Calculated properties

| formula | space group | case | functional | remark | result | measured |
|---|---|---|---|---|---|---|
| TiHf2C2N | I4mm | -4.5% uniaxial strain along [110] | GGA-PBEsol | - | lattice constant a 3.107 Å; lattice constant c 13.60 Å; density 11.22 g/cm³; mean distance to the nearest neighbour 2.137 Å; shortest distance from N to its first shell of neighbours 2.137 Å; longest distance from N to its first shell of neighbours 2.352 Å | - |
| CuTi | P-6m2, No. 187 | under an applied pressure of 2.5 GPa | GGA-PBEsol | - | lattice constant a 2.629 Å; lattice constant c 4.507 Å; density 6.859 g/cm³; mean distance to the nearest neighbour 2.629 Å; shortest distance from Cu to its first shell of neighbours 2.629 Å; longest distance from Cu to its first shell of neighbours 2.717 Å | CuTi (amorphous) at ambient pressure: density 6.25 g/cm³ |
| KBBF (Be2KBO3F2) | - | ε_biax = -1.5% in the (0001) plane | GGA-PBE | - | lattice constant a 4.392 Å; lattice constant c 19.81 Å; density 2.318 g/cm³; mean distance to the nearest neighbour 1.607 Å; shortest distance from Be to its first shell of neighbours 1.549 Å; longest distance from Be to its first shell of neighbours 1.626 Å | unstrained Be2KBO3F2 (R32): a = 4.427, c = 18.744 Å, density 2.41 g/cm³ (single crystal) |
| CuAu | Pmmn, No. 59 | - | GGA-PBEsol | doubtful | lattice constant a 2.801 Å; lattice constant c 5.728 Å | - |
| Ta2V2Ca2O9 | P-3c1, No. 165 | - | PBE+U | - | lattice constant a 5.533 Å; lattice constant c 14.32 Å | - |
| Pd5Co2Fe3 | C2/m, No. 12 | ε_biax = +1.6% in the (100) plane | GGA-PBE | - | lattice constant a 13.54 Å; lattice constant b 3.854 Å; lattice constant c 5.454 Å; density 9.753 g/cm³; mean distance to the nearest neighbour 2.639 Å; shortest distance from Co to its first shell of neighbours 2.645 Å | - |
| tetragonal barium titanate | - | ε_biax = +1% in the (110) plane | GGA-PBEsol | - | lattice constant a 3.979 Å; lattice constant c 4.089 Å; density 5.983 g/cm³; mean distance to the nearest neighbour 2.093 Å; shortest distance from Ba to its first shell of neighbours 2.793 Å; longest distance from Ba to its first shell of neighbours 2.913 Å | unstrained BaTiO3 (P4mm): density 6.02 g/cm³ (300 K); unstrained BaTiO3 (perovskite, P4mm): a = 3.992 Å |
| ordered LaTa0.5Nb0.5O4 | P2, No. 3 | [001] axis strained uniaxially by +1% | GGA-PBEsol | - | lattice constant a 5.277 Å; lattice constant b 5.644 Å; lattice constant c 5.511 Å; density 6.928 g/cm³; mean distance to the nearest neighbour 2.002 Å; shortest distance from Nb to its first shell of neighbours 1.854 Å | - |
| Ta3VSe10 | Amm2 | - | r²SCAN | - | lattice constant a 8.679 Å; lattice constant b 8.725 Å; lattice constant c 11.86 Å; density 5.117 g/cm³; mean distance to the nearest neighbour 2.361 Å; shortest distance from Se to its first shell of neighbours 2.270 Å | - |
| CdCu2SiSe4 | I-4, No. 82 | ε_biax = +2.4% in the (001) plane | GGA-PBEsol | - | lattice constant a 5.744 Å; lattice constant c 10.88 Å; density 5.400 g/cm³; mean distance to the nearest neighbour 2.390 Å; shortest distance from Cd to its first shell of neighbours 2.620 Å; longest distance from Cd to its first shell of neighbours 2.620 Å | - |
| hexagonal barium zirconium selenide | - | - | GGA-PBE | - | lattice constant a 7.239 Å; lattice constant c 6.442 Å; density 5.287 g/cm³; mean distance to the nearest neighbour 2.882 Å; shortest distance from Ba to its first shell of neighbours 3.620 Å; longest distance from Ba to its first shell of neighbours 3.800 Å | - |
| LuCsC2O6 | C2/c, No. 15 | under an applied pressure of 5 GPa | GGA-PBEsol | - | lattice constant a 8.796 Å; lattice constant b 8.941 Å; lattice constant c 6.873 Å; density 5.586 g/cm³; mean distance to the nearest neighbour 1.534 Å; shortest distance from O to its first shell of neighbours 1.269 Å | - |
| Sc2PCl2Br | P2/m, No. 10 | - | PBE+D3(BJ) | - | lattice constant a 6.054 Å; lattice constant b 4.103 Å; lattice constant c 13.21 Å; density 2.755 g/cm³; mean distance to the nearest neighbour 2.482 Å; β of the conventional cell 93.51 ° | - |
| TiSnBa2O6 | Amm2, No. 38 | [010] axis strained uniaxially by +1.5% | GGA-PBEsol | - | lattice constant a 8.024 Å; lattice constant b 5.877 Å; lattice constant c 5.811 Å; density 6.511 g/cm³; mean distance to the nearest neighbour 2.127 Å; shortest distance from Ba to its first shell of neighbours 2.815 Å | - |
| thortveitite-type manganese pyrophosphate | - | - | LDA | - | lattice constant a 6.554 Å; lattice constant b 8.445 Å; lattice constant c 4.513 Å; density 3.867 g/cm³; mean distance to the nearest neighbour 1.637 Å; β of the conventional cell 102.7 ° | a = 6.62, b = 8.578, c = 4.538 Å (powder, 296 K, X-ray diffraction, on the paper's own axes), density 3.707 g/cm³ |
| NbTa5C6 | Pmmm, No. 47 | ε_biax = -3% in the (001) plane | GGA-PBE | - | lattice constant a 3.068 Å; lattice constant b 4.348 Å; lattice constant c 9.684 Å; density 13.75 g/cm³; mean distance to the nearest neighbour 2.174 Å; shortest distance from C to its first shell of neighbours 2.174 Å | - |
| ScTaO4 | Pc | +2% biaxial strain in the (010) plane | r²SCAN | - | lattice constant a 5.136 Å; lattice constant b 5.011 Å; lattice constant c 5.282 Å; density 7.172 g/cm³; mean distance to the nearest neighbour 1.984 Å; shortest distance from Sc to its first shell of neighbours 2.079 Å | - |
| Pb5Ge2Si5 | P3m1, No. 156 | under an applied pressure of 8 GPa | LDA | - | lattice constant a 3.640 Å; lattice constant c 24.19 Å; density 7.906 g/cm³; mean distance to the nearest neighbour 2.474 Å; shortest distance from Pb to its first shell of neighbours 2.588 Å; longest distance from Pb to its first shell of neighbours 3.171 Å | - |
| Fe3Y2Ge5 | Ibam, No. 72 | - | GGA-PBE | - | lattice constant a 9.665 Å; lattice constant b 12.21 Å; lattice constant c 5.581 Å | - |
| InBAsSb | Pmm2, No. 25 | ε_biax = +1% in the (001) plane | GGA-PBEsol | - | lattice constant a 3.463 Å; lattice constant b 4.088 Å; density 5.983 g/cm³; mean distance to the nearest neighbour 2.285 Å; shortest distance from B to its first shell of neighbours 2.079 Å; longest distance from B to its first shell of neighbours 2.079 Å | - |
| ordered Mg0.5Cd0.25Zn0.25O | P4mm, No. 99 | [110] axis strained uniaxially by +0.8% | GGA-PBEsol | - | lattice constant a 3.116 Å; lattice constant c 8.756 Å; density 5.674 g/cm³; mean distance to the nearest neighbour 2.091 Å; shortest distance from O to its first shell of neighbours 2.030 Å; longest distance from O to its first shell of neighbours 2.384 Å | - |
| Cu3Ni | Cmmm, No. 65 | under an applied pressure of 3 GPa | r²SCAN | - | lattice constant a 2.652 Å; lattice constant b 4.075 Å; lattice constant c 8.167 Å; density 9.380 g/cm³; mean distance to the nearest neighbour 2.418 Å; shortest distance from Ni to its first shell of neighbours 2.413 Å | - |
| FeMo | Cmme, No. 67 | - | GGA-PBEsol | - | lattice constant a 3.103 Å; lattice constant b 4.169 Å; lattice constant c 8.206 Å; density 9.498 g/cm³; mean distance to the nearest neighbour 2.486 Å; shortest distance from Mo to its first shell of neighbours 2.565 Å | FeMo (P42/mnm): density 9 g/cm³ |
| SnSi3O8 | Immm | +3% biaxial strain in the (010) plane | GGA-PBEsol | - | lattice constant a 5.826 Å; lattice constant b 5.986 Å; lattice constant c 6.439 Å; density 4.895 g/cm³; mean distance to the nearest neighbour 1.825 Å; shortest distance from Si to its first shell of neighbours 1.768 Å | - |
| Sn3C2Ge | P63mc | -1.5% biaxial strain in the (0001) plane | r²SCAN | - | lattice constant a 3.727 Å; lattice constant c 19.32 Å; density 6.469 g/cm³; mean distance to the nearest neighbour 2.263 Å; shortest distance from Sn to its first shell of neighbours 2.198 Å; longest distance from Sn to its first shell of neighbours 2.255 Å | - |
| NiCo2Mo2 | I4/mmm, No. 139 | ε_biax = +1.5% in the (110) plane | GGA-PBEsol | - | lattice constant a 2.591 Å; lattice constant c 18.52 Å; density 9.850 g/cm³; mean distance to the nearest neighbour 2.486 Å; shortest distance from Mo to its first shell of neighbours 2.577 Å; longest distance from Mo to its first shell of neighbours 2.626 Å | - |
| breithauptite (NiSb) | P63/mmc | -2% biaxial strain in the (0001) plane | r²SCAN | - | lattice constant a 3.847 Å; lattice constant c 5.221 Å; density 8.954 g/cm³; mean distance to the nearest neighbour 2.576 Å; shortest distance from Ni to its first shell of neighbours 2.576 Å; longest distance from Ni to its first shell of neighbours 2.611 Å | unstrained NiSb (breithauptite, NiAs type, P63/mmc): a = 3.938 Å (X-ray diffraction); unstrained NiSb (hexagonal, P63/mmc): density 8.74 g/cm³ (298 K) |
| Mo4Se4TeS3 | Cm | +1% uniaxial strain along [100] | PBE+D3(BJ) | - | lattice constant a 26.36 Å; lattice constant b 3.254 Å; lattice constant c 5.619 Å; density 6.521 g/cm³; mean distance to the nearest neighbour 2.488 Å; shortest distance from Se to its first shell of neighbours 2.517 Å | - |
| MnCuP2O8 | P21/m, No. 11 | - | PBE+U | - | lattice constant a 5.166 Å; lattice constant b 6.052 Å; lattice constant c 10.13 Å; β of the conventional cell 94.10 ° | - |
| TaFeSr2O6 | P4/mmm, No. 123 | - | GGA-PBEsol | - | lattice constant a 3.923 Å; lattice constant c 8.007 Å; density 6.844 g/cm³; mean distance to the nearest neighbour 2.094 Å; shortest distance from Ta to its first shell of neighbours 1.960 Å; longest distance from Ta to its first shell of neighbours 1.962 Å | - |
| AlB3N4 | Imm2, No. 44 | under an applied pressure of 2 GPa | r2SCAN+D3(BJ) | - | lattice constant a 2.622 Å; lattice constant b 12.78 Å; lattice constant c 4.677 Å; density 2.446 g/cm³; mean distance to the nearest neighbour 1.490 Å; shortest distance from Al to its first shell of neighbours 1.648 Å | - |
| ordered Hf0.25Zr0.25Ti0.5O2 | C222, No. 21 | [010] axis strained uniaxially by -2% | GGA-PBEsol | - | lattice constant a 5.525 Å; lattice constant b 9.883 Å; lattice constant c 5.525 Å; density 5.432 g/cm³; mean distance to the nearest neighbour 1.973 Å; shortest distance from O to its first shell of neighbours 1.951 Å | - |